Calculated properties

| compound | space group | case | functional | remark | result | experiment |
|---|---|---|---|---|---|---|
| YAl2CNO | R-3m | - | MACE-MPA-0 (machine-learned potential) | - | elastic constant C44 109.5 GPa; Poisson's ratio (Hill average) 0.217; longitudinal speed of sound in a polycrystal 8.350 km/s; transverse speed of sound in a polycrystal 5.020 km/s; elastic Debye temperature 714.4 K | - |
| LuNi4Au | F-43m | keeping the HfNi4Au lattice | DFT (r2SCAN) | without LO-TO splitting | top optical phonon 363 cm⁻¹ | - |
| C15 TiCr2 | - | +0.5% [111] uniaxial strain | DFT (LDA) | - | volume 12.6 Å³ per atom | unstrained TiCr2 (P63/mmc): volume 14.05 Å³/atom (diffraction) |
| LaRhP | I41md | - | MS-B86bl | - | energy of formation -1.26 eV per atom | - |
| LaBi2O4Br | P4/mmm | +1.6% [100] uniaxial strain, lateral dimensions fixed | hybrid DFT (HSE06) | - | calculated band gap 2.00 eV | - |
| SrIn2I4 | C2/m | - | r2SCAN+rVV10 | - | mean electron mass 0.42 electron masses | - |
| CuZn2GaTe4 | I-42m | ε_biax = +1.6% in the (100) plane | DFT (r2SCAN) | - | lowest optical phonon at the zone centre (negative if imaginary) 59.13 cm⁻¹ | - |
| SrPdPt3Ag | R3m | - | PET-OMAD-S (machine-learned potential) | - | shear modulus (Hill average) 58.45 GPa; Young's modulus (Hill average) 154.3 GPa; highest zone-centre vibration of the computed cell 250.5 cm⁻¹; energy of mixing from SrPd4Ag and SrPt4Ag in the F-43m structure -3.505 meV/atom; Poisson's ratio (Hill average) 0.320; longitudinal speed of sound in a polycrystal 4.019 km/s | - |
| GaAlNP | P3m1 | +1.5% uniaxial strain along [0001] | DFT (PBEsol) | - | energy relative to the unstrained cell 2.534 meV/atom; uniaxial stress, positive in tension 3.543 GPa | - |
| Sn2SO2 | Cm | - | r2SCAN+rVV10 | - | mean distance from O to its 3 nearest neighbours 2.113 Å; mean distance from S to its 3 nearest neighbours 2.537 Å | - |
| CdZn3Se3Te | Cm | +3% [001] uniaxial strain | hybrid DFT (HSE06) | - | lowest optical phonon at the zone centre (negative if imaginary) 35.89 cm⁻¹ | - |
| FeAu2Sb | I4/mmm | - | SevenNet-l3i5 (machine-learned potential) | not the ground state; doubtful: it relaxed to a cell whose proportions differ from the given one's by over 8% | energy of formation 0.25 eV per atom | - |
| Cs2Rb2CdP2 | R-3m | - | PET-MAD-S 1.6 (machine-learned potential) | - | shear modulus (Hill average) 5.16 GPa; Young's modulus (Hill average) 13.82 GPa; elastic constant C11 21.44 GPa; elastic constant C12 11.33 GPa; elastic constant C13 9.45 GPa; elastic constant C33 25.81 GPa | - |
| Ti2SnO6 | P-31m | - | MS1 | - | hole mass (harmonic mean over directions) 1.394 m_e | - |
| double perovskite Sr2AlTaO6 | Fm-3m | +1% biaxial strain in the (110) plane | DFT (PBEsol) | without LO-TO splitting | top optical phonon 842 cm⁻¹ | - |
| C40 chromium disilicide | - | - | hybrid DFT (HSE06) | without LO-TO splitting | top optical phonon 511 cm⁻¹ | highest zone-centre phonon 456 cm⁻¹ (single crystal, 295 K, circularly polarised Raman) |
| Sn2Sb2Te5 | Cm | - | B3LYP | - | volume 38.7 Å³ per atom | - |
| Cu5Ge | R32 | ε_biax = +2.4% in the (0001) plane, all other strains zero | hybrid DFT (HSE06) | - | lowest optical phonon at the zone centre (negative if imaginary) 92.56 cm⁻¹ | - |
| Cd2SrBr6 | P-62m | - | PBEsol+D3 | - | mean electron mass 0.16 electron masses | - |
| ZnIn2SnN4 | I-4 | - | hybrid DFT (HSE06) | - | volume 14.4 Å³ per atom | - |
| Fe2NiPd | C2/m | - | PBEsol+SOC | - | net moment 1.59 μB per atom | - |
| Zn2Al7 | P-31m | - | hybrid DFT (HSE06) | doubtful: it includes the strain energy of another functional's geometry | energy of formation 0.03 eV per atom | - |
| SnGe3O6 | R3 | pressure: 1.5 GPa | rVV10 | - | calculated band gap 2.82 eV | - |
| HfPdNi2Ge2 | P4mm | +3% biaxial strain in the (001) plane | DFT (PBEsol) | - | resistivity from phonons at 300 K (in the basal plane) 54.43 μΩ cm; resistivity from phonons at 300 K (along c) 86.06 μΩ cm; electron-phonon coupling constant λ 0.896; electrons' mean free path at 300 K 2.003 nm | - |